With GGA-PBEsol, we obtain for Mo2Cr3C2 in No. 12 (+1.2% [100] uniaxial strain) a mean atomic volume of 10.3 Å³ per atom. Calculations on CaNiSi3 in No. 65 with r²SCAN yield a mean atomic volume of 16.7 Å³ per atom. Calculations on ordered ZnS0.625Se0.25Te0.125 in No. 156 with rMS-RPBEl yield a calculated band gap of 0.46 eV. Calculations on Al4CN2Se in No. 121 with r²SCAN yield an electron band mass of 0.24 m_e. With GGA-PBEsol, we obtain for In2PbMo2O8 in No. 166 a hole effective mass (harmonic mean over directions) of 1.466 m_e. Calculations on SrAg2Si2 in No. 139 (-2% (001) biaxial strain) with GGA-PBEsol yield an electronic density of states near the Fermi level (within about 0.2 eV) of 0.281 states/eV per atom, an E_strain of 6.380 meV atom⁻¹ and a mean in-plane stress (negative in compression) of -2.704 GPa. With LDA, we obtain for BaSb in P-6m2 an E_form of -0.99 eV per atom. Calculations on Lu2ScNbO7 in No. 63 with r²SCAN yield an E_form of -3.52 eV per atom. With GGA-PBEsol, we obtain for Ti3RhCo4Ir4 in No. 10 an E_form of -0.53 eV per atom. With SevenNet-l3i5 (machine-learned potential), we obtain for Ta3Mo2Rh in No. 123 a lowest optical phonon frequency at Γ (imaginary shown as negative) of 62.84 1/cm. Calculations on In3GaAl2Sb6 in No. 8 (Cm atomic arrangement with 50% mixed pairs) with PET-MAD-S 1.6 (machine-learned potential) yield a mean atomic volume of 32.0 Å³ per atom. With r²SCAN, we obtain for Ru9Al in No. 187 a calculated band gap of 0.00 eV. With SevenNet-l3i5 (machine-learned potential), we obtain for Hf2Ag2ZnF14 in C2/m a lowest optical phonon frequency at Γ (imaginary shown as negative) of 50.12 1/cm. With r²SCAN, we obtain for Ti3Co7 in No. 12 (10 GPa) a length of lattice vector a of 12.88 angstrom, a cell length b of 3.553 angstrom, a lattice constant c of 4.948 angstrom, a density of 8.400 g/cm3, an average nearest-neighbour interatomic distance of 2.414 angstrom and a shortest center-to-vertex distance in the Ti coordination polyhedron of 2.360 angstrom. Calculations on a sheet of PbI2 (+0.5% biaxial strain in its plane) with r²SCAN yield a calculated minimum direct band gap of 3.264 eV. Calculations on SnH2F2 in No. 15 (2 GPa) with DD-RSH-CAM yield a calculated band gap of 7.65 eV. Calculations on Pr2Fe2O3Se2 in No. 139 (+1.5% (001) biaxial strain) with GGA-PBEsol yield a lattice strain perpendicular to the (001) planes of -1.760 %. Calculations on CuGaCl4 in P-1 with r2SCAN+D3(BJ) yield an electron band mass of 0.49 m_e. With LDA, we obtain for La2Zn5Sn3 in P-4m2 an electronic density of states near the Fermi level (within about 0.2 eV) of 0.293 states/eV per atom. Calculations on Sr2Os4GeP3 in No. 38 (12 GPa) with GGA-PBEsol yield a mean atomic volume of 16.2 Å³ per atom. Calculations on HgSnBi in I4mm with HSE yield an electronic density of states near the Fermi level (within about 0.2 eV) of 0.401 states/eV per atom. Calculations on HfTa2SiC3 in No. 160 with SevenNet-l3i5 (machine-learned potential) yield a mean atomic volume of 12.1 Å³ per atom. Calculations on Mg2Ta2O7 in No. 12 (constrained to the Mg2V2O7 lattice) with B3LYP yield a calculated minimum direct band gap of 5.348 eV. Calculations on Ag15P4S16Cl3 in No. 220 (+3% (110) biaxial strain) with PET-OMAD-S (machine-learned potential) (remark: doubtful: the cells may differ in a second way, such as a distortion that only some of them made, so their differences needn't come from the stated change) yield a mean atomic volume of 21.0 Å³ per atom. In experiments on unstrained Ag15P4S16Cl3 (I-43d), the volume is 21.49 Å³/atom (diffraction). Calculations on NbIr in Pnma with r²SCAN yield a calculated band gap of 0.00 eV. Measurements on NbIr (phase not stated) find a band gap of 0 eV (a metal, no gap). Calculations on La2NiCd4Ge2 in I4/mmm with vdW-DF2 yield an electronic density of states near the Fermi level (within about 0.2 eV) of 0.434 states/eV per atom. Calculations on FeRh4ZnIn2 in No. 123 with rVV10 yield an incompressibility of 163 GPa. Calculations on MgScCuZn in P4/nmm with SCAN+rVV10 (remark: doubtful: it includes the strain energy of another functional's geometry) yield an E − E(F-43m ordering) of 51.49 meV atom⁻¹. Calculations on Ta2W6NbCo in Amm2 with HSEsol yield a magnetization M of 0.21 μ_B/atom. Calculations on LaNi2TaO6 in No. 146 with GGA-PBEsol yield an incompressibility of 143 GPa. Calculations on VCrPt6 in No. 123 (+1.5% (001) biaxial strain) with LDA yield a magnetization M of 0.48 μ_B/atom. With LDA, we obtain for B2 FeAl (-0.8% (111) biaxial strain) an electronic density of states near the Fermi level (within about 0.2 eV) of 1.191 states/eV per atom, a Fermi-surface average of v_F of 3.108 10⁵ m/s, a spin polarization ratio near the Fermi energy of -51.76 % and a largest local spin magnetic moment μ_spin of 0.589 μ_B. As measured, unstrained FeAl (Pm-3m) has an ordered moment of 0 μB (for Fe).